Calculated properties

4H-SnS2 (P63mc), sheet, 4 layers; PBE+D3(BJ); calculated band gap: 1.3 eV [experimental value: bulk SnS2 (4-layer polytype, P63mc): band gap 2.22 eV (optical absorption)]